Calculated properties

According to MACE-MPA-0 (machine-learned potential), TaNb$_3$Mn$_2$In$_2$ [#139] has a mean atomic volume of 17 A^3/atom.
At the r2SCAN level, an As-on-Co substitution in VCo$_3$ [#221] (1 in 24) shows a substitution energy of -0.4 eV.
According to HSE12, a Sb-on-Mo substitution in molybdenum phosphide (MoP) [#156] (1 in 18) has an electronic density of states near the Fermi level (within about 0.4 eV) of 0.284 states/eV per atom.
According to optPBE-vdW, Fe$_3$CoRh$_4$As$_8$ [#8] (remark: doubtful: it includes the strain energy of another functional's geometry) has a formation energy per atom of -0.3 eV atom⁻¹.
At the HSE06 level, the BaIr$_4$Si$_4$(001) surface [#87] (8.2 Å film) shows a vacuum work function of 4.4 eV.
At the HSE06 level, a neutral Cu vacancy in YCu4Ga8 [C2/m] (26-atom cell, from the pure elements) (remark: doubtful: it includes the strain energy of another functional's geometry) shows a defect formation energy of 0.2 eV.
At the HSE06 level, neutral antisite Ta on the Ti sublattice (next to 4 Ge and 6 Si) in Ti$_3$TaGe$_2$Si$_6$ [#21] (48-atom cell, from the pure elements) (remark: doubtful: it includes the strain energy of another functional's geometry) shows a defect formation energy of 0.3 eV.
According to LDA, the SrNiH$_6$(11$\bar{2}$0) surface [#166] (11.6 Å film) (remark: doubtful: it includes the strain energy of another functional's geometry) has a surface energy of 0.7 J m-2.
According to PBEsol, an In-on-Si substitution in MgCu$_2$SiSe$_4$ [#31] (1 in 4) has a substitution energy of 0.3 eV.
At the r2SCAN level, a neutral missing Cu atom (VCu) (next to 4 Al, 4 Cu and 4 Nb) in Al3Cu3NbTa [P4mm] (32 atoms per supercell) shows an average outward displacement of the defect's nearest neighbors of -0.030 Å and a largest atomic shift in the host crystal of 0.136 Å.
According to PBEsol, AuCuZn$_2$ [#59] has a mean atomic volume of 14 A^3/atom. In the lab, AuCuZn2 (Fm-3m) shows a volume of 14.26 Å³/atom (diffraction).
At the PBEsol level, a (101)-oriented film of CoIn$_2$ (about 8 Å thick, with Fe for the outermost Co) shows an average nearest-neighbor distance of 2.542 Å, a vertical height h between the lowest and highest atoms of 6.945 Å and a distance from a substituted site to the nearest host atom in the film of 2.462 Å.
At the HSE06 level, the CoGeTe(001) surface [#61] (11.0 Å film) shows a surface energy of 0.8 J m-2.
According to r2SCAN, neutral antisite Mo on the Ir sublattice in Mo$_2$Ir$_3$Rh$_3$ [#187] (24-atom cell, from the pure elements) has a defect formation energy of 0.2 eV.
At the SevenNet-l3i5 (machine-learned potential) level, the LaYRuCu(110) surface [#216] (9.8 Å film) shows a surface energy of 0.6 J m-2.
According to LDA, the BaPb$_3$(0001) surface [#166] (22.9 Å film) (remark: doubtful: it includes the strain energy of another functional's geometry) has a surface energy of 0.5 J m-2.
At the r²SCAN+rVV10 level, Os substituting for Fe (site 2 of 4) in Fe13Ge3 [Pm-3m] (1 in 26) shows a substitution energy of 0.9 eV.
According to r2SCAN, Ba3SrNb2O9 [P-3m1] has a unit-cell parameter a of 5.959 Å and a c-axis length of 7.656 Å.
According to r2SCAN, Mg$_4$HfZr$_3$Ni$_8$ [#139] has a formation energy per atom of -0.3 eV atom⁻¹.
At the HISS level, the Ga$_2$SeTe$_2$(010) surface [#9] (7.0 Å film) shows an E$_{vac}$ − E$_{CBM}$ of 3.7 eV.
According to PBEsol, a (001)-oriented film of Co$_2$Ag$_2$Cu (about 11 Å thick (on the ordered crystal's own axes), with In for the outermost Ag) has a vacuum work function of 4.3 eV.
According to PET-MAD-S 1.6 (machine-learned potential), the Mg$_2$Au$_3$Cu(010) surface [#65] (6.7 Å film) has a surface energy of 1.0 J m-2.
At the PET-OMat-S (machine-learned potential) level, Zr4Pd2BiSb5 [I-42m] shows a bulk modulus B of 91 GPa.
At the HSE06 level, a Lu-on-Ca substitution in scheelite-type calcium molybdate [#88] (12.5% Lu) shows a net μ$_{spin}$ per cell of 1 Bohr magnetons.